Benchmark for PbHg3Ti4O12 (Im-3)

Band gap. Experiment gives 2.12 eV (cubic A-site-ordered quadruple perovskite, powder, UV-Vis-NIR absorption). Calculations give 2.03 eV with r²SCAN, 2.03 eV with r2SCAN+rVV10, 2.91 eV with DD-r2SCANH with spin-orbit coupling and 3.30 eV with DD-RSH-CAM with spin-orbit coupling.